Simulation summary

| formula | space group | case | theory | result | experimental value |
|---|---|---|---|---|---|
| ScAlN₂ | R3m, rhombohedral | - | PBEsol | G_Hill 56.16 GPa; isotropic Young's modulus in the Voigt–Reuss–Hill (VRH) scheme 151.4 GPa; elastic stiffness coefficient c11 276.2 GPa; elastic stiffness coefficient c12 109.7 GPa; elastic stiffness coefficient c13 98.32 GPa | - |
| CaMg₃O₄ | Pm-3m, cubic | - | PET-OMAD-S (machine-learned potential) | G_Hill 107.3 GPa; isotropic Young's modulus in the Voigt–Reuss–Hill (VRH) scheme 257.1 GPa; highest Γ-point phonon frequency of the simulation cell 568.9 1/cm; Poisson's ratio (Voigt–Reuss–Hill average) 0.199; longitudinal sound speed in the polycrystalline material 9.086 km/s; transverse acoustic velocity vT in polycrystalline form 5.573 km/s | - |
| NaTaAs₂ | R-3m, rhombohedral | - | SevenNet-l3i5 (machine-learned potential) | G_Hill 16.22 GPa; isotropic Young's modulus in the Voigt–Reuss–Hill (VRH) scheme 43.23 GPa; elastic stiffness coefficient c11 72.14 GPa; elastic stiffness coefficient c12 29.47 GPa; elastic stiffness coefficient c13 34.13 GPa; elastic stiffness coefficient c33 51.89 GPa | - |
| hexagonal lanthana | - | 4 GPa | PBEsol | G_Hill 50.32 GPa; isotropic Young's modulus in the Voigt–Reuss–Hill (VRH) scheme 134.8 GPa; elastic stiffness coefficient c11 240.3 GPa; elastic stiffness coefficient c12 148.8 GPa; elastic stiffness coefficient c13 102.8 GPa | - |
| NaCl-type potassium iodide | - | - | PBEsol | G_Hill 6.08 GPa; isotropic Young's modulus in the Voigt–Reuss–Hill (VRH) scheme 15.64 GPa; elastic stiffness coefficient c11 29.61 GPa; elastic stiffness coefficient c12 3.45 GPa; elastic stiffness coefficient c44 3.43 GPa; Poisson's ratio (Voigt–Reuss–Hill average) 0.286 | shear modulus = 5.8 GPa (polycrystal, 298 K), Young's modulus = 15 GPa (polycrystal, 298 K), C11 = 27.1 GPa (cubic, single crystal, 300 K), C12 = 4.5 GPa (ultrasonic pulse technique), C44 = 3.7 GPa (rocksalt), Poisson's ratio = 0.3 |
| B1 sodium fluoride | - | - | PBE | G_Hill 30.13 GPa; isotropic Young's modulus in the Voigt–Reuss–Hill (VRH) scheme 74.17 GPa; elastic stiffness coefficient c11 93.57 GPa; elastic stiffness coefficient c12 22.09 GPa; elastic stiffness coefficient c44 26.88 GPa | shear modulus = 31 GPa (polycrystal, 298 K), Young's modulus = 76 GPa, C11 = 97 GPa (cubic, single crystal, 298 K), C12 = 24.2 GPa (cubic, single crystal, 298 K), C44 = 28.1 GPa (295 K) |
| rock-salt MgS | Fm-3m | +1.5% uniaxial strain along [110] | PBEsol | G_Hill 53.62 GPa; isotropic Young's modulus in the Voigt–Reuss–Hill (VRH) scheme 130.1 GPa; total energy per atom referenced to zero strain 1.538 meV per atom; applied uniaxial stress (σ > 0 for tension) 1.919 GPa; Poisson's ratio (Voigt–Reuss–Hill average) 0.213 | - |
| Hf₂ZrC₃ | P-3m1, trigonal | - | PET-OMAD-S (machine-learned potential) | G_Hill 154.2 GPa; isotropic Young's modulus in the Voigt–Reuss–Hill (VRH) scheme 376.5 GPa; elastic stiffness coefficient c11 421.4 GPa; elastic stiffness coefficient c12 112.4 GPa; elastic stiffness coefficient c13 139.6 GPa; elastic stiffness coefficient c33 394.6 GPa | - |
| wurtzite zinc sulphide | P6₃mc, hexagonal | +2.4% [0001] uniaxial strain | PBEsol | G_Hill 34.26 GPa; isotropic Young's modulus in the Voigt–Reuss–Hill (VRH) scheme 89.13 GPa; elastic stiffness coefficient c11 124.2 GPa; elastic stiffness coefficient c12 56.73 GPa; elastic stiffness coefficient c13 40.60 GPa | unstrained ZnS (P63mc): shear modulus = 33.3 GPa (single crystal), Young's modulus = 87.3 GPa (single crystal), C11 = 131.2 GPa, C12 = 66.3 GPa, C13 = 50.9 GPa |
| 2H-CuInO2 | P63/mmc | - | PBEsol | G_Hill 37.17 GPa; isotropic Young's modulus in the Voigt–Reuss–Hill (VRH) scheme 102.2 GPa; elastic stiffness coefficient c11 180.6 GPa; elastic stiffness coefficient c12 79.02 GPa; elastic stiffness coefficient c13 111.0 GPa | - |
| palladinite (palladium(II) oxide) | - | 5 GPa | PBEsol | G_Hill 33.41 GPa; isotropic Young's modulus in the Voigt–Reuss–Hill (VRH) scheme 95.12 GPa; elastic stiffness coefficient c11 264.6 GPa; elastic stiffness coefficient c12 127.2 GPa; elastic stiffness coefficient c13 199.2 GPa; elastic stiffness coefficient c33 381.2 GPa | - |
| HfTiGe2 | P4/mmm | - | PET-OMat-S (machine-learned potential) | G_Hill 35.31 GPa; isotropic Young's modulus in the Voigt–Reuss–Hill (VRH) scheme 95.85 GPa; elastic stiffness coefficient c11 162.2 GPa; elastic stiffness coefficient c12 132.9 GPa; elastic stiffness coefficient c13 41.17 GPa; elastic stiffness coefficient c33 252.0 GPa | - |